Calculated properties

ordered Sc₀.₅Al₀.₅N [Cm, No. 8] (+3% [001] uniaxial strain) was studied in r2SCAN0, where its calculated lowest direct bandgap equals 5.484 eV.
Ge₂S₂SeSn₂Te [Pm, No. 6] (+0.8% [001] uniaxial strain) was studied in PBE0@PBE, where its calculated lowest direct bandgap equals 1.579 eV.
Within HSE06@PBE, a two-dimensional structure of thallium gallium telluride TlGaTe₂ (uniaxial strain of +0.75% in the sheet plane, transverse to the shortest primitive vector) is found to have a calculated lowest direct bandgap of 1.266 eV.
Within PBEsol0, cubic CsGeI₃ is found to have a calculated lowest direct bandgap of 1.522 eV. When CsGeI3 (R3m) is measured, the band gap is 1.63 eV.
GeSi5N8 [Pm] (-1% uniaxial strain along [010]) was studied in HSE06@PBE, where its calculated lowest direct bandgap equals 5.663 eV.
Within PBE0@PBE, the calcium bismuth oxide CaBi₂O₄ [Imma, No. 74] is found to have a calculated lowest direct bandgap of 3.314 eV.
A two-dimensional structure of Bi₄GeSnTe₈ was studied in DFT (LDA), where its calculated lowest direct bandgap equals 0.920 eV.
Within GW (G0W0 from PBE), the lithium arsenide Li₃As [P6₃/mmc, No. 194] is found to have a calculated lowest direct bandgap of 2.537 eV.
Within GFN1-xTB (tight binding), W4SSe7 [P3m1] is found to have a calculated lowest direct bandgap of 1.385 eV.
Al2B2N3As [Pmm2] was studied in GW (G0W0 from PBE), where its calculated lowest direct bandgap equals 2.052 eV.
ordered ZnS₀.₅Se₀.₅ [P4̄m2, No. 115] was studied in HSE06@PBE, where its calculated lowest direct bandgap equals 2.503 eV.
Within DFT-PBE, the magnesium cadmium zinc oxide MgCdZnO₃ [P3̄m1, No. 164] (ε_biax = +1% in the (112̄0) plane) is found to have a calculated lowest direct bandgap of 0.969 eV.
Within DFT-PBE, the cesium copper lanthanum chloride Cs₂CuLaCl₆ [Fm3̄m, No. 225] (at p = 2 GPa) is found to have a calculated lowest direct bandgap of 2.581 eV.
the calcium gallium phosphide CaGa₂P₂ [P6₃/mmc, No. 194] (at p = 1 GPa) was studied in HSE06@PBE, where its calculated lowest direct bandgap equals 1.453 eV.
Within DFT-PBE, K6ZnS4 [P63mc] is found to have a calculated lowest direct bandgap of 2.005 eV.
4H-CSi was studied in SCAN, where its calculated lowest direct bandgap equals 3.784 eV. In experiments on CSi (3C, F-43m), the smallest direct gap is 5.8 eV (X5v-X1c critical point transition, assigned with band calculation, reflectivity).
the strontium cadmium niobium oxide Sr₃CdNb₂O₉ [P3̄m1, No. 164] was studied in r2SCAN+rVV10, where its calculated lowest direct bandgap equals 3.581 eV.
Within PBE+D3(BJ), Cl₃Sb [R3̄, No. 148] is found to have a calculated lowest direct bandgap of 3.354 eV.
Within DFT (LDA), cubic AgBr₆Cs₂Sb (ε_biax = -1% in the (001) plane) is found to have a calculated lowest direct bandgap of 1.823 eV.
BaMgC2O6 [R-3m] (+2.25% biaxial strain in the (10-10) plane) was studied in HSE06@PBE, where its calculated lowest direct bandgap equals 6.220 eV.
Within HSE06@PBE, CaF2 [Fm-3m] (+1% biaxial strain in the (001) plane, other dimensions held) is found to have a calculated lowest direct bandgap of 9.310 eV. Experiment gives unstrained CaF2 (Fm-3m) a smallest direct gap of 12.1 eV (far-UV reflectance).
FHSr [F4̄3m, No. 216] was studied in PW91, where its calculated lowest direct bandgap equals 4.750 eV.
GeLi₈O₆ [P6₃cm, No. 185] (+0.5% [11̄00] uniaxial strain) was studied in HSE06@PBE, where its calculated lowest direct bandgap equals 5.404 eV.
Within DFT-HSE06, a two-dimensional structure of GeSe is found to have a calculated lowest direct bandgap of 1.562 eV.